First-principles data

HSE06 hybrid DFT predicts that CaLa2Ga3 (P4/mmm, tetragonal) (+1.2% uniaxial strain along [001]) has a calculated band gap Eg of 0.0 eV.
PET-OMat-S (machine-learned potential) gives AuGaSe2 (P4_2/m, tetragonal) a formation energy per atom of -0.4 eV atom⁻¹.
r²SCAN+rVV10 predicts that indium(II) selenide (C2/m, monoclinic) (+0.75% biaxial strain in the (100) plane) (remark: doubtful: it relaxed to a cell whose proportions differ from the given one's by over 8%) has an E_strained − E_unstrained of 0.529 meV atom⁻¹ and an average in-plane stress (tensile positive) of 0.419 GPa.
r2SCAN meta-GGA gives CdHg3Se3Te (Cm, monoclinic) a mean nearest-neighbour (NN) distance of mercury for a coordination number of 4 of 2.717 angstrom.
DFT-LDA gives P2Te5 (C2/m, monoclinic) (on the lattice of As2Te5) a calculated band gap Eg of 0.0 eV.
DFT-LDA predicts that Sr3HgF8 (Pm-3m, cubic) has a bulk elastic modulus of 93 GPa.
r²SCAN+D3(BJ)-ATM gives Y2AlN3 (Immm, orthorhombic) (+0.8% biaxial strain in the (010) plane) (remark: without LO-TO splitting) an ω_max(Γ) of 588 cm^-1.
mBEEF gives SrCu5 (F-43m, cubic) (on the lattice of SrAu5) (remark: doubtful: the cell isn't fully relaxed) a calculated band gap Eg of 0.0 eV.
PET-OMAD-S (machine-learned potential) predicts that LaZrB4 (P6/mmm) has a bulk elastic modulus of 218 GPa.
r2SCAN meta-GGA predicts that Mg2Cu3PtZn6 (Imm2, orthorhombic) (remark: doubtful) has a ΔH_mix relative to MgPt2Zn3 (P6/mmm) and MgCu2Zn3 (P6/mmm) of -9.459 meV atom⁻¹.
GGA-PBEsol predicts that Mg2CdO3 (Cmcm, orthorhombic) has an atomic volume of 11 Å³/atom.
PET-OMAD-S (machine-learned potential) gives monoclinic nickel diphosphide (C2/c, monoclinic) an atomic volume of 14 Å³/atom. Measurements on it find a volume of 14.50 Å³/atom (diffraction).
GGA-PBEsol predicts that orthorhombic ZnSiN2 (Pna21) has a mean electronic dielectric constant ε∞ of 5.200 and a long-wavelength refractive index n∞ averaged over polarisation directions of 2.280. In the lab, ZnSiN2 (Pna21) shows a refractive index of 2.18 (film, at 676.4 nm, in the basal plane, TM guided mode, assumed to be n_y).
HSE06 hybrid DFT gives Ti2HfNbC4 (P4mm, tetragonal) a calculated band gap Eg of 0.0 eV.
r2SCAN meta-GGA predicts that K2GaF5 (P4/mmm) has a theoretical density of 2.994 g/cm³, an average distance from each atom to its closest neighbor of 2.120 angstrom, a cell length a of 5.914 angstrom, a length of lattice vector c of 3.852 angstrom and a ⟨dNN⟩ (Ga site, 6-fold coordination) of 1.886 angstrom.
optB86b-vdW gives At2I (C2, monoclinic) a me* of 0.69 mₑ.
SevenNet-l3i5 (machine-learned potential) predicts that AgCo7 (P4/mmm) has a bulk elastic modulus of 173 GPa.
revM06 gives InGa2AlP4 (P-4m2, tetragonal) (-0.5% biaxial strain in the (001) plane) a calculated lowest direct bandgap of 3.414 eV.
GGA-PBEsol predicts that CdHgZn6Se8 (P3m1, trigonal) (remark: doubtful: the gap is so narrow that the bands may be inverted) has a harmonic average of the effective mass of holes over crystal directions of 0.176 mₑ.
MACE-MPA-0 (machine-learned potential) gives Cs2MnCl5Br (I4mm, tetragonal) (remark: without LO-TO splitting) an ω_max(Γ) of 312 cm^-1.
r²SCAN+D3(BJ) predicts that HfSnPtSe6 (R3, rhombohedral) (+2.4% biaxial strain in the (0001) plane) has an atomic volume of 25 Å³/atom.
HSE06 hybrid DFT predicts that Ag4TiS4 (I-42m, tetragonal) has an atomic volume of 22 Å³/atom.
DFT-LDA predicts that Ti5MoAu2 (P-4m2, tetragonal) has an electronic DOS in a window of about ±0.2 eV centered on the Fermi energy of 0.749 states/eV per atom.
GGA-PBEsol predicts that Ba2SiS2Se2 (P21/m) has an atomic volume of 28 Å³/atom.